DFT results

| compound | symmetry | system | measured | theory | remark | result |
|---|---|---|---|---|---|---|
| SnGeSiN4 | P21/m | biaxial ε∥ = -3%, (001) plane | - | LDA | - | longest distance from Sn to its first shell of neighbours 2.019 Å; strain normal to the (001) plane 2.600 % |
| Al5InTe3Se3 | - | atomically thin sheet, under an in-plane biaxial strain of +2% | - | r2SCAN | doubtful | electron affinity 3.7 eV |
| In2Ga3AlP6 | Cm | uniaxially strained by -3% along [010] | - | GFN1-xTB (tight binding) | - | volume 23 Å³/atom |
| ordered Mg0.5Zn0.5O | R-3m | uniaxially strained by +0.5% along [11-20] | - | rigid-ion Morse (force field) | without LO-TO splitting | top optical phonon 707 cm-1 |
| ordered Rb0.6Na0.4Br | I4/mmm | keeping the K3Na2Br5 lattice | - | PET-MAD-S 1.6 (machine-learned potential) | - | lowest optical phonon at the zone centre (negative if imaginary) 19.71 cm⁻¹ |
| Rb3NbO8 | I-42m | - | - | PBEsol | - | energy of formation -1.5 eV/atom |
| lithium gallium sulfide (LiGaS2) | Pna21 | - | volume = 19.90 Å³/atom (diffraction) | PET-OMAD-S+D3(BJ) (machine-learned potential) | - | volume 19 Å³/atom |
| RbLaHf2S6 | P4/mmm | - | - | PBEsol | - | volume 24 Å³/atom |